Simulation summary

Calculations on Ti3Pt in Pm-3n (+2% biaxial strain in the (111) plane) with HSE06 (remark: without LO-TO splitting) yield a top optical phonon of 307 cm⁻¹. With r²SCAN, we obtain for Al2S3 in C2/m (remark: without LO-TO splitting) a top optical phonon of 480 cm⁻¹. With LDA, we obtain for β-PbO2 in P42/mnm (+2.4% biaxial strain in the (100) plane) (remark: without LO-TO splitting) a top optical phonon of 625 cm⁻¹. When unstrained PbO2 (P42/mnm) is measured, the highest zone-centre phonon is 653 cm⁻¹ (Raman). With PET-OMAD-S (machine-learned potential), we obtain for Ba6ZrSe8 in Fm-3m (remark: without LO-TO splitting) a top optical phonon of 163 cm⁻¹. Calculations on La4Al2O in I4/mmm, No. 139 with SevenNet-0 (machine-learned potential) (remark: without LO-TO splitting) yield a top optical phonon of 205 cm⁻¹. Calculations on As2S2Se in R-3m, No. 166 (in the Sb2S2Se lattice) with HSE06+D3 (remark: without LO-TO splitting) yield a top optical phonon of 276 cm⁻¹. With B3LYP, we obtain for CdB2O4 in Cccm, No. 66 (remark: without LO-TO splitting) a top optical phonon of 1233 cm⁻¹. Calculations on Ga2AlB2N5 in R3m with r²SCAN (remark: without LO-TO splitting) yield a top optical phonon of 1182 cm⁻¹. With r²SCAN, we obtain for BeCu2Br4 in I-42m (remark: without LO-TO splitting) a top optical phonon of 466 cm⁻¹. With PBEsol, we obtain for Ag2Zn in I4/mmm (remark: without LO-TO splitting) a top optical phonon of 175 cm⁻¹. Calculations on RbNa2P in Pmmn, No. 59 (in the CsNa2P lattice) with HSE06 (remark: without LO-TO splitting) yield a top optical phonon of 221 cm⁻¹. Calculations on Zr2Si in I4/mcm (-1.6% biaxial strain in the (001) plane) with PBEsol (remark: without LO-TO splitting) yield a top optical phonon of 355 cm⁻¹. With PET-OMAD-S (machine-learned potential), we obtain for ordered ZnS0.5Se0.25Te0.25 in Cm, No. 8 (remark: without LO-TO splitting) a top optical phonon of 294 cm⁻¹. With SevenNet-l3i5 (machine-learned potential), we obtain for HfTaNbCu in F-43m (remark: without LO-TO splitting) a top optical phonon of 153 cm⁻¹. With PBEsol, we obtain for InGaAl3N5 in R3m (+3% biaxial strain in the (0001) plane) (remark: without LO-TO splitting) a top optical phonon of 804 cm⁻¹. Calculations on Zr2MoAg in P4/mmm with r²SCAN (remark: without LO-TO splitting) yield a top optical phonon of 216 cm⁻¹.